Simulation summary

1. wolframite-type GaTaO4 (space group P2/c): DFT-r2SCAN (remark: without LO-TO splitting) highest Γ-point phonon frequency 841 cm⁻¹
2. orthorhombic Ba2HfO4 (space group Pnma): DFT-r2SCAN (remark: without LO-TO splitting) highest Γ-point phonon frequency 722 cm⁻¹
3. trigonal AcCs2LaO4 (space group P-3m1): DFT-r2SCAN (remark: without LO-TO splitting) highest Γ-point phonon frequency 416 cm⁻¹
4. tetragonal cesium fluoborate (CsBF4) (space group I4/mcm): DFT-r2SCAN (remark: without LO-TO splitting) highest Γ-point phonon frequency 1069 cm⁻¹
5. orthorhombic FMoNaO3 (space group Pnma): DFT-HSE06 (remark: without LO-TO splitting) highest Γ-point phonon frequency 1060 cm⁻¹
6. orthorhombic LuN3W (space group Pna21): r²SCAN+rVV10 (remark: without LO-TO splitting) highest Γ-point phonon frequency 966 cm⁻¹
7. HgZrO3 (space group C2/m): r²SCAN+D4 (remark: without LO-TO splitting) highest Γ-point phonon frequency 746 cm⁻¹
8. vacancy-ordered double perovskite cesium hexaiodohafnate: r²SCAN+rVV10 (remark: without LO-TO splitting) highest Γ-point phonon frequency 154 cm⁻¹
9. monoclinic BeBr7ClZn (space group C2/c): r²SCAN+rVV10 (remark: without LO-TO splitting) highest Γ-point phonon frequency 606 cm⁻¹
10. tetragonal F6MgRa2 (space group I4/mmm): DFT-r2SCAN (remark: without LO-TO splitting) highest Γ-point phonon frequency 554 cm⁻¹
11. monoclinic BeC2Na2O6 (space group C2): DFT-r2SCAN (remark: without LO-TO splitting) highest Γ-point phonon frequency 1589 cm⁻¹
12. tetragonal Br2I2RbTl (space group I4mm): DFT-r2SCAN (remark: without LO-TO splitting) highest Γ-point phonon frequency 175 cm⁻¹
13. NaNO3 (space group R3m): DFT-r2SCAN (remark: without LO-TO splitting) highest Γ-point phonon frequency 1383 cm⁻¹; vs observed: NaNO3 (R-3c): highest zone-centre phonon 1384 cm⁻¹ (powder, film, micro-Raman)
14. orthorhombic sodium aluminum bromide (NaAlBr4) (space group Cmcm): r²SCAN+rVV10 (remark: without LO-TO splitting) highest Γ-point phonon frequency 412 cm⁻¹
15. monoclinic LiSSe6SiY3 (space group P21): r²SCAN+rVV10 (remark: without LO-TO splitting) highest Γ-point phonon frequency 439 cm⁻¹
16. LiSCN (space group Pmn21): DFT-r2SCAN (remark: without LO-TO splitting) highest Γ-point phonon frequency 2051 cm⁻¹